alpha-OSn (P4/nmm, tetragonal) by r2SCAN+D3(BJ) => volume 17.0 Å³ per atom [expt.: volume 17.48 Å³/atom (diffraction)]
SnGe5N8 (I-4) by DFT (PBEsol) => shear modulus (Hill average) 83.08 GPa, Young's modulus (Hill average) 213.7 GPa, highest zone-centre vibration of the computed cell 837.0 cm⁻¹, energy of mixing from Sn3N4 and Ge3N4 in the I-43d structure 27.41 meV/atom, Poisson's ratio (Hill average) 0.286, Vickers hardness (empirical estimate) 12.55 GPa
GeBiSbTe4 (R3m), sheet, 2 layers by r2SCAN+rVV10 (remark: doubtful) => ionization potential 4.45 eV
Co₂Pd (P-3m1, trigonal), (11-20) facet, film 5.1 angstroms in thickness by DFT-LDA => mean distance to the nearest neighbour 2.354 Å, distance between the film's outermost nuclei 4.071 Å, shortest distance between two atoms 2.272 Å